Computed values

Experimentally, unstrained PbTiO3 (P4mm) has a Young's modulus of 81 GPa (298 K) and a C12 of 101 GPa (single crystal, Brillouin scattering). Experimentally, unstrained PbTiO3 (tetragonal, P4mm) has a C11 of 237 GPa and a C13 of 70 GPa. Calculations on tetragonal lead(II) titanate (space group P4mm, #99) (-1% (001) biaxial strain) with GGA-PBEsol yield a G_VRH of 38.79 GPa, a VRH Young's modulus of 97.95 GPa, an elastic constant C11 of 230.1 GPa, an elastic constant C12 of 104.6 GPa and an elastic constant C13 of 70.70 GPa.
Calculations on tetragonal platinous sulfide (-3% (001) biaxial strain) with GGA-PBEsol yield a G_VRH of 32.33 GPa, a VRH Young's modulus of 91.04 GPa, an elastic constant C11 of 219.6 GPa, an elastic constant C12 of 81.48 GPa and an elastic constant C13 of 162.0 GPa.
Calculations on half-Heusler SnPdHf with PET-OMAD-S (machine-learned potential) yield a G_VRH of 52.03 GPa, a VRH Young's modulus of 138.4 GPa, an elastic constant C11 of 194.1 GPa, an elastic constant C12 of 106.4 GPa, an elastic constant C44 of 58.32 GPa and a ν (Hill average) of 0.330.
Calculations on GaBNAs (space group P-6m2, #187) with PET-OMAD-S+D3(BJ) (machine-learned potential) yield a G_VRH of 34.90 GPa, a VRH Young's modulus of 91.54 GPa, an elastic constant C11 of 376.3 GPa, an elastic constant C12 of 152.0 GPa, an elastic constant C13 of 6.00 GPa and an elastic constant C33 of 41.28 GPa.
With r2SCAN meta-GGA, we obtain for vacancy-ordered double perovskite dicesium tin hexaiodide a G_VRH of 5.44 GPa, a VRH Young's modulus of 13.85 GPa, an elastic constant C11 of 14.75 GPa, an elastic constant C12 of 7.87 GPa and an elastic constant C44 of 7.39 GPa.
As measured, BN (P63mc) has a Knoop hardness of 3400 kgf/mm² (wurtzite). As measured, BN (cubic (c-BN), F-43m) has a shear modulus of 405 GPa. As measured, BN (cubic, F-43m) has a Poisson's ratio of 0.15. As measured, BN (phase not stated) has a Young's modulus of 83 GPa (ceramic, hot pressed, about 5% porosity). Calculations on w-BN (space group P63mc) with GGA-PBEsol yield a G_VRH of 389.6 GPa, a VRH Young's modulus of 875.0 GPa, a total energy per atom referenced to the zinc-blende (B3) structure of 17.02 meV/atom, a ν (Hill average) of 0.123 and an empirical Vickers hardness estimate of 58.82 GPa.
Calculations on AlRuNi (space group P3m1, #156) with MACE-MPA-0 (machine-learned potential) yield a G_VRH of 86.56 GPa, a VRH Young's modulus of 227.0 GPa, an elastic constant C11 of 333.0 GPa, an elastic constant C12 of 142.4 GPa, an elastic constant C13 of 122.5 GPa and an elastic constant C33 of 365.3 GPa.
With PET-OMAD-S (machine-learned potential), we obtain for AlCu2Ni (space group P2/m, #10) a G_VRH of 55.20 GPa, a VRH Young's modulus of 147.5 GPa, a ν (Hill average) of 0.336, a longitudinal wave speed cL in a polycrystal of 5.436 km s⁻¹, a transverse acoustic velocity vT in polycrystalline form of 2.699 km s⁻¹ and an elastic-constant Debye temperature TD of 397.7 K.
As measured, MgO (Fm-3m) has a shear modulus of 130 GPa, a Young's modulus of 310 GPa (at room temperature, on a single crystal), a C11 of 296 GPa (single crystal, 298 K), a C12 of 92 GPa (cubic, single crystal, 298 K) and a C44 of 156.13 GPa (single crystal, 298 K). Calculations on magnesium monoxide (space group Fm-3m, #225) with GGA-PBEsol yield a G_VRH of 127.6 GPa, a VRH Young's modulus of 302.9 GPa, an elastic constant C11 of 300.1 GPa, an elastic constant C12 of 91.67 GPa and an elastic constant C44 of 146.0 GPa.
With PET-OMAD-S (machine-learned potential), we obtain for pyrite-type gold diantimonide (at a pressure of 2 GPa) a G_VRH of 25.27 GPa, a VRH Young's modulus of 69.49 GPa, an elastic constant C11 of 133.6 GPa, an elastic constant C12 of 72.10 GPa, an elastic constant C44 of 22.15 GPa and a ν (Hill average) of 0.375.
Calculations on ordered Si0.5Ge0.5 (space group R-3m, #166) with PET-OMAD-S (machine-learned potential) yield a G_VRH of 44.63 GPa, a VRH Young's modulus of 112.0 GPa, an elastic constant C11 of 143.7 GPa, an elastic constant C12 of 46.82 GPa, an elastic constant C13 of 38.73 GPa and an elastic constant C33 of 150.3 GPa.
Calculations on ordered YSb0.25P0.75 (space group Pm-3m, #221) with PET-OMAD-S (machine-learned potential) yield a G_VRH of 50.53 GPa, a VRH Young's modulus of 127.6 GPa, a maximum phonon frequency at Γ (simulation cell) of 241.0 cm-1, an energy of mixing ΔE_mix (reference states: YSb and YP, both in space group Fm-3m) of 88.25 meV/atom, a ν (Hill average) of 0.263 and a longitudinal wave speed cL in a polycrystal of 5.619 km s⁻¹.